First-principles data

Mg3NAs (Pm-3m) (on the lattice of Mg3NSb) was studied in HSE06, where its calculated band gap equals 1.6 eV. Within HSE06, Mn8B3C (P422) is found to have a calculated band gap of 0.0 eV. TiMoReS6 (Cm) was studied in PBEsol+DMFT, where its calculated band gap equals 0.0 eV. Within rVV10, Pt2Se3Te3Zr (P3m1) is found to have a calculated band gap of 0.0 eV. Pb2SSnTe2 (P3m1) was studied in WC, where its calculated band gap equals 0.4 eV. Ge2NiPtSi2 (R-3m) was studied in PBEsol, where its calculated band gap equals 0.0 eV. AsPd5Tl (P4/mmm) (fixed CdPd5As cell) was studied in optB86b-vdW, where its calculated band gap equals 0.0 eV. RbLi2SbBr6 (R-3) (-0.8% biaxial strain in the (0001) plane) was studied in HSE06, where its calculated band gap equals 3.7 eV. Within HSE06, BCu3La (Pm-3m) is found to have a calculated band gap of 0.0 eV. B2C2Y (I4/mcm) was studied in HSE06, where its calculated band gap equals 0.0 eV. As measured, B2C2Y (P4/mbm) has a band gap of 0 eV (a metal, no gap). Nb3Se2Te4 (P3m1) was studied in HSE06, where its calculated band gap equals 0.0 eV. CaSe3Zn2 (P3m1) was studied in optB86b-vdW, where its calculated band gap equals 1.2 eV. spinel Ga2O4Zn (ε = +3% along [110], all other strain components zero) was studied in r2SCAN, where its calculated band gap equals 3.0 eV. ordered Ge0.25Si0.75 (P-6m2) (fixed SnSi3 cell) was studied in HSE06, where its calculated band gap equals 1.0 eV. Within HSE06, scheelite LuO4V (ε_biax = -2.4% in the (110) plane) is found to have a calculated band gap of 4.0 eV. Measurements on unstrained LuO4V (I41/amd) find a band gap of 3.8 eV (single crystal). Within r2SCAN, WNb2Al9 (Fmmm) is found to have a calculated band gap of 0.0 eV. Within LDA, ordered Mg0.25Cd0.75S0.5Se0.5 (R3m) (at a pressure of 1.5 GPa) is found to have a calculated band gap of 0.8 eV. Within HSE06, MgO3Zn2 (I4/mmm) (ε_biax = -0.8% in the (001) plane) is found to have a calculated band gap of 3.4 eV. As measured, MgO3Zn2 (alloy, P63mc) has a band gap of 3.99 eV (film, optical transmission). CaO8TeZr2 (Cmmm) was studied in HSEsol, where its calculated band gap equals 4.1 eV. Within HSE06, GeO8Y4 (C2/m) is found to have a calculated band gap of 4.5 eV. chalcopyrite AgAlS2 (+2% strain applied along the [001] axis) was studied in HSE06, where its calculated band gap equals 3.2 eV. In the lab, unstrained AgAlS2 (chalcopyrite, I-42d) shows a band gap of 3.13 eV. O (Cmcm) (at a pressure of 1.5 GPa) was studied in DD-r2SCANH, where its calculated band gap equals 2.1 eV. TiCuGaAl (Pmmm) was studied in PBEsol, where its calculated band gap equals 0.0 eV. Lu2O2Te (P-3m1) (ε_biax = +1% in the (10-10) plane) was studied in HSE06, where its calculated band gap equals 0.9 eV.